First-principles data

Compound; Space group; System; Theory; Remark; Result; observed
Ca2Rh; I4/mmm, #139; -; PET-OMat-S (machine-learned potential); without LO-TO splitting; highest-frequency Γ mode without LO–TO splitting 206 cm-1; -
La2TaN3O; Immm, #71; -; DFT-r2SCAN; -; "unit-cell parameter a 3.986 Å; b-axis length 4.062 Å; lattice parameter c 12.84 Å; volumetric mass density 8.254 g/cm³; avg. NN distance r_NN 2.147 Å"; -
NbMo15; Pm-3m, #221; -; DFT-HSE06; -; computed VBM–CBM gap 0.00 eV; -
ordered PbS0.5Te0.5; P4/mmm, #123; -; SevenNet-l3i5 (machine-learned potential); -; "G_Hill 19.77 GPa; E_VRH 50.94 GPa; c11 67.57 GPa; c12 42.19 GPa; c13 11.18 GPa; c33 97.14 GPa"; -
Mg4Ge3Se5Te2; R3m, #160; -; SCAN0; -; computed smallest valence-to-conduction band gap at the same k-point 2.145 eV; -
BaGeAs2O8; C2/m, #12; -; DFT-r2SCAN; -; "unit-cell parameter a 8.106 Å; b-axis length 5.338 Å; lattice parameter c 7.812 Å; volumetric mass density 4.811 g/cm³; avg. NN distance r_NN 1.794 Å; lattice parameter β (conventional cell) 95.03 degrees"; -
Ba4ZnCuF12; C2/m, #12; -; DFT-r2SCAN; -; V/N 15.0 A^3/atom; -
CrAsS2; C2/m, #12; at the lattice parameters of CrSbS2; DFT-r2SCAN; -; total magnetic moment per atom 0.00 μ_B/atom; -
InPd6Te; P4/mmm, #123; -; PET-OMat-S (machine-learned potential); -; ΔE_f -0.34 eV atom⁻¹; -
Ru3PtNiAl5; P4mm; -; rev-vdW-DF2; -; density of states within about 0.2 eV of the Fermi energy 0.419 states/eV per atom; -
Ba4SnF10; I4/m, #87; -; BLYP; -; computed smallest valence-to-conduction band gap at the same k-point 5.084 eV; -
sulfur; Cmcm, #63; P = 6 GPa; HSE06+D3; -; V/N 19.4 A^3/atom; S (Fddd) at ambient pressure: volume 25.52 Å³/atom (diffraction)
PtO2; Pa-3; +1.2% biaxial strain in the (111) plane; DFT-r2SCAN; -; V/N 10.2 A^3/atom; -
TiCo3; Fm-3m; -; DFT-r2SCAN; -; "volumetric mass density 7.722 g/cm³; avg. NN distance r_NN 2.503 Å; unit-cell parameter a 5.781 Å; average nearest-neighbor distance at the 8-coordinate Co site 2.503 Å"; -
Ga3In3P2Sb4; Cm; -1.5% biaxial strain in the (001) plane; DFT-HSE06; -; computed smallest valence-to-conduction band gap at the same k-point 0.162 eV; -
RuIr4Si5; Cmmm, #65; -; DFT-r2SCAN; -; density of states within about 0.2 eV of the Fermi energy 0.300 states/eV per atom; -
CoNi2Pd; P4/mmm, #123; -2% (001) biaxial strain; WC; -; "density of states within about 0.2 eV of the Fermi energy 1.013 states/eV per atom; average v_F 3.445 10⁵ m/s; spin polarization around the Fermi energy -64.20 %; maximum site-projected spin moment 1.834 μB"; -
LuIn2; P6/mmm; -; SCAN+rVV10; -; "density of states within about 0.2 eV of the Fermi energy 0.361 states/eV per atom; average v_F 7.038 10⁵ m/s"; -
Zr6SiSb2; P-62m, #189; -; PET-OMAD-S (machine-learned potential); -; bulk modulus B 108 GPa; -
AmCl2; P21/c, #14; -; HISS; -; total magnetic moment per atom 2.33 μ_B/atom; -
Ba3Sr3Ir3Al2Ga; Cm, #8; -; DFT-r2SCAN; -; "shortest bond length from Al to its first coordination sphere 2.486 Å; maximum distance from Al to its first-shell neighbors 2.487 Å"; -
La2Zn17; R-3m, #166; -; HSE12s; -; computed VBM–CBM gap 0.00 eV; -
Cd5NiO6; P31m, #157; -; DFT-PBEsol; -; V/N 15.2 A^3/atom; -
Sr2FeTaO6; P4/mmm, #123; +3% (001) biaxial strain; PET-OMat-S (machine-learned potential); -; "energy difference ΔE with respect to the unstrained lattice 23.11 meV/atom; mean biaxial stress (tension positive) 8.956 GPa"; -